compound & space group & experiment & method & remark & atomic volume [A^3/atom] \\
\hline
ScZrTi$_{2}$P$_{2}$ (scandium zirconium titanium phosphide) & I4mm & - & PBEsol & - & 16.0 \\
LaCsSeTe & R3m & - & HSE06 & - & 39.8 \\
Fe4Si7Ge & Imm2 & - & HSE06 & - & 14.4 \\
Ru-Ir compound RuIr$_{5}$ & Cmmm & - & MACE-MPA-0 (machine-learned potential) & - & 14.3 \\
Fe-Ir-Al compound Fe$_{2}$IrAl$_{3}$ & P4/mmm & - & PBEsol & - & 12.1 \\
Hf3RhCo2Al3 & P-62m & - & PBEsol & - & 15.5 \\
Co-Zn-Sn compound Co$_{2}$ZnSn$_{4}$ & R$\bar{3}$m & - & r²SCAN & - & 19.1 \\
Ir-Ni compound Ir$_{8}$Ni & Immm & - & MACE-MPA-0 (machine-learned potential) & - & 14.1 \\
LuAlSi (lutetium aluminum silicide) & Cmcm & - & MACE-MPA-0 (machine-learned potential) & - & 18.5 \\
HfOsAs (hafnium osmium arsenide) & P$\bar{6}$2m & - & MACE-MPA-0 (machine-learned potential) & - & 16.6 \\
CdNiF4 & Cmmm & - & LDA+U & - & 12.6 \\
Mg-Ti compound MgTi$_{5}$ & P$\bar{6}$m2 & - & PET-OMat-S (machine-learned potential) & - & 18.1 \\
In3AlO6 & P-6m2 & - & r²SCAN & - & 12.2 \\
ordered La$_{3}$MnIn$_{0.5}$Ga$_{0.5}$S$_{7}$ & P3 & - & HSE06 & not the ground state & 23.5 \\
ordered Zn$_{0.75}$Hg$_{0.25}$Se$_{0.5}$Te$_{0.5}$ & Amm2 & - & r²SCAN & - & 27.1 \\
HoH$_{2}$O$_{2}$Cl & P2$_{1}$/m & volume = 11.86 Å³/atom (140 K, diffraction) & mBEEF & - & 12.2 \\
ordered Cd$_{0.75}$Zn$_{0.25}$Se$_{0.75}$Te$_{0.25}$ & Cm & - & PET-OMat-S (machine-learned potential) & - & 29.8 \\
RbSnCl$_{3}$ (rubidium tin chloride) & P2$_{1}$/m & - & PET-OMAD-S (machine-learned potential) & - & 32.1 \\
Pd-Ni compound Pd$_{5}$Ni$_{7}$ & Cmmm & - & PET-OMat-S (machine-learned potential) & - & 12.8 \\
ordered Sr$_{0.5}$Ca$_{0.5}$Si$_{0.25}$Ge$_{0.75}$N & Pm & - & r²SCAN & - & 17.0 \\
MoGe$_{2}$ (molybdenum germanide) & P6$_{2}$22 & MoGe2 (Pnma): volume = 15.65 Å³/atom (diffraction) & MACE-MPA-0 (machine-learned potential) & - & 15.4 \\
Lu-Ni-Sn compound Lu$_{2}$Ni$_{2}$Sn & P4/mbm & - & PBEsol & - & 18.1 \\
ordered Sc$_{4}$SnSe$_{0.5}$S$_{2.5}$ & Immm & - & HSE06 & - & 19.8 \\
Nb-Co-Ni compound NbCo$_{2}$Ni & R$\bar{3}$m & - & r²SCAN & doubtful & 11.9 \\
wolframite-type FeMoO₄ & - & - & r²SCAN & - & 10.7 \\
Mn$_{8}$Ga$_{3}$Ge (manganese gallium germanide) & Amm2 & - & PBEsol & - & 12.5 \\
Rb$_{2}$CdFCl$_{3}$ & Immm & - & HSE06 & - & 28.2 \\
Zr$_{2}$TaC$_{2}$N & P3m1 & - & PBEsol & - & 11.9 \\
Fe-Pt-Ni compound Fe$_{3}$Pt$_{4}$Ni$_{2}$ & C2/m & - & r²SCAN & - & 13.4 \\
In-Ga-Bi compound In$_{8}$GaBi$_{2}$ & Immm & - & r2SCAN+SOC & - & 27.8 \\
Co-Cu compound Co$_{4}$Cu$_{5}$ & I4/mmm & - & PBEsol & - & 10.9 \\
InGa2P2Sb & Cm & - & r²SCAN & - & 24.6 \\